DFT results

[DFT-PBEsol] VRh3 in Pm-3m, +2.4% biaxial strain in the (111) plane: cell volume per atom = 13.7 A^3/atom [experimental value: unstrained VRh3 (Pm-3m): volume = 13.66 Å³/atom (diffraction)]
[DFT-PBEsol] GaAl₃P₃As in P3m1: cell volume per atom = 21.0 A^3/atom
[DFT-r2SCAN] SrAuSe₂ in C2/m: cell volume per atom = 28.0 A^3/atom
[SevenNet-l3i5 (machine-learned potential)] SnSiO4 in F-43m: cell volume per atom = 22.8 A^3/atom
[DFT-PBEsol] copper(II) chromate in Cmcm (remark: doubtful: this method may have relaxed the cell to another structure than the given one): cell volume per atom = 11.5 A^3/atom
[DFT-r2SCAN] Lu2Mo2C3 in C2/m: cell volume per atom = 14.1 A^3/atom
[r2SCAN+D3(BJ)] C7H4Cl2O in P21, at 4 GPa: cell volume per atom = 10.1 A^3/atom [experimental value: C7H4Cl2O (P21) at ambient pressure: volume = 12.56 Å³/atom (120 K, diffraction)]
[r2SCAN+D3(BJ)] CH₆BF₄N₃ in R3m, under 4 GPa: cell volume per atom = 7.6 A^3/atom [experimental value: CH6BF4N3 (R3m) at ambient pressure: volume = 9.73 Å³/atom (diffraction)]
[SevenNet-0 (machine-learned potential)] MgSc₂Fe in P4/mmm, (001) biaxial strain, ε = -1%: cell volume per atom = 19.6 A^3/atom
[DFT-r2SCAN] Cu₂CoS₃ in Pmmn: cell volume per atom = 17.9 A^3/atom
[MACE-MPA-0 (machine-learned potential)] AgZnNbO4 in C2, C2 order: cell volume per atom = 13.5 A^3/atom
[DFT (LDA)] CoZn₃ in I4/mmm: cell volume per atom = 11.8 A^3/atom
[DFT-r2SCAN] ZrSeTe in I2₁2₁2₁: cell volume per atom = 38.0 A^3/atom
[DFT-PBEsol] Cd2Zn2Se3Te in C2, -0.5% biaxial strain in the (001) plane: cell volume per atom = 26.4 A^3/atom
[r2SCAN+D3(BJ)] C₃₄H₁₆ in P2₁/c, (001) biaxial strain, ε = -1.5%: cell volume per atom = 8.9 A^3/atom [experimental value: unstrained C34H16 (P21/c): volume = 9.23 Å³/atom (100 K, diffraction)]
[HSEsol] Ga2Sc4N3P3 in P3m1: cell volume per atom = 17.5 A^3/atom
[vdW-DF2] ZrW₂HfC₄ in C2/m: cell volume per atom = 12.1 A^3/atom
[SevenNet-0+D3(BJ) (machine-learned potential)] Cu₂MnTiS₄ in Fmm2: cell volume per atom = 18.4 A^3/atom
[MS0] ZrPd₂Cu in I4/mmm: cell volume per atom = 15.3 A^3/atom
[vdW-DF-cx] CuMg₂GaTe₄ in I4̄2m: cell volume per atom = 30.7 A^3/atom
[Stillinger-Weber (force field)] CdZn₅SSe₅ in P3m1, uniaxial strain ε = -1.6% along [112̄0]: cell volume per atom = 23.0 A^3/atom
[DFT-PBEsol] L12 TiIr₃ in Pm3̄m, under 8 GPa: cell volume per atom = 13.8 A^3/atom [experimental value: TiIr3 (Pm-3m) at ambient pressure: volume = 14.21 Å³/atom (diffraction)]
[PET-OMAD-S (machine-learned potential)] dimolybdenum carbide in I4/mcm: cell volume per atom = 11.5 A^3/atom
[MACE-MPA-0 (machine-learned potential)] anatase-type tin dioxide: cell volume per atom = 14.1 A^3/atom [experimental value: SnO2 (P42/mnm): volume = 11.91 Å³/atom (diffraction)]